Simulation summary

With PET-MAD-S 1.6 (machine-learned potential), we obtain for Sn2Ge2Te7Se (P1) a transverse acoustic velocity vT in polycrystalline form of 1.307 km s⁻¹ and a θD from the mean sound velocity of 132.0 K. Calculations on rhombohedral KNbO₃ (R3m, no. 160) with AM05 yield a volume per atom of 12.9 Å³ per atom. Experiment gives KNbO3 (P4mm) a volume of 12.98 Å³/atom (diffraction). Calculations on Sc₂AlN₃ (C2/m, no. 12) with PBEsol yield a lowest zone-center optical phonon frequency (negative if imaginary) of 162.0 cm^-1. With PBEsol, we obtain for SrZn₂P₂ (I4/mmm, no. 139) (remark: without LO-TO splitting) an ω_max(Γ) of 300 cm^-1. In the lab, SrZn2P2 (P-3m1) shows a highest zone-centre phonon of 313 cm⁻¹ (film, Raman).